Measurements on LaTaN2O (alloy, C2/m) find a band gap of 1.9 eV (optical measurement). According to rSCAN, LaTaN2O (space group No. 99) has a calculated band gap of 0.70 eV. According to vdW-DF-cx, WReTe4 (space group No. 59) has a N(E) within ~0.4 eV of EF of 0.351 states/eV per atom. According to LDA, indium bismuthide (space group No. 129) (ε_biax = +1.6% in the (110) plane) has an energy relative to the unstrained structure of 3.306 meV atom⁻¹ and an average in-plane stress (tensile positive) of 1.018 GPa. According to WC, an isolated sheet of WMo2S6 (both in-plane lattice constants changed by +4.5%) has an electron affinity χ of 4.93 eV.